First-principles data

In2CuPSe2 [No. 119], temperature: 300 / HSE06 / HSE06 BTE lattice thermal conductivity κL in the best-conducting direction at 300 K: 8.77 W/m-K / directionally averaged lattice thermal conductivity κL of the isotopically pure crystal at 300 K from the HSE06 phonon BTE: 7.96 W/m-K / HSE06 four-phonon scattering fraction for heat-carrying modes at 300 K: 18 % / phonon mean free path at 50% cumulative lattice thermal conductivity at 300 K (BTE, HSE06): 286.4 nm / phonon thermal conductivity along a at 300 K from the BTE with HSE06 force constants: 8.77 W/m-K / lattice contribution to the thermal conductivity along b at 300 K (Boltzmann transport, HSE06 hybrid functional): 8.77 W/m-K
BNSe [P21] / HSE06 / calculated band gap Eg: 1.88 eV
Si2CN4 [No. 41] / r2SCAN, static, by perturbation theory / static Kurtz–Perry effective NLO coefficient dKP: 0.78 pm/V / maximum static SHG coefficient for parallel polarizations: 1.19 pm/V
Sn5O8 [No. 84] / r2SCAN / density ρ: 6.42 g/cm^3 / cohesive energy: 4.68 eV/atom
BiPa [No. 166] / r2SCAN / density ρ: 11.35 g/cm^3 / decomposition energy ΔEd (compound minus competing phases): 35 meV atom⁻¹ / cohesive energy: 4.54 eV/atom / DOS(EF): 0.23 per eV per atom
Co4Ge3Sb6Te3 [No. 148] / r2SCAN / total magnetic moment per atom: 0.00 μB per atom
CsW2O6 [Fd-3m] / r2SCAN, for the best-conducting or the mean polarisation (remark: above a zero of ε1 at 0.50 eV that is too damped to count) / energy of the lowest-lying plasmon mode for the most conducting or the mean polarization: 5.68 eV
CuSc6N4 [I4/mmm] / r2SCAN (remark: the magnetic order is undecided) / total magnetic moment per atom: 0.08 μB per atom
ZrNbCN [P4/mmm] / r2SCAN / E_form: -1.28 eV/atom
PtO2 [No. 62] / r2SCAN / total magnetic moment per atom: 0.00 μB per atom
LuS2 [No. 2] / r2SCAN / calculated band gap Eg: 2.31 eV
Ni3Ta2Si Laves phase, (11-23) facet / r2SCAN / E_surf: 2.83 J/m^2
eskolaite (Cr2O3) / HSE06 / calculated band gap Eg: 4.53 eV [measured: band gap = 3.4 eV]
SeOClF [No. 4] / r2SCAN+D4 / total magnetic moment per atom: 0.00 μB per atom
Sn2CaS2 [No. 164] / r2SCAN+rVV10 / density ρ: 3.84 g/cm^3 / decomposition energy ΔEd (compound minus competing phases): 134 meV atom⁻¹ / cohesive energy: 4.13 eV/atom
Co2VTaSi2 [No. 26] / r2SCAN / ħω_p (minimum over directions): 0.97 eV / plasma frequency maximized over polarization directions: 1.47 eV / intraband plasma frequency for a-axis polarisation: 1.47 eV / b-axis plasma frequency: 1.19 eV / ωp (E ∥ c): 0.97 eV / r.m.s. velocity on the Fermi surface: 1.73 10⁵ m/s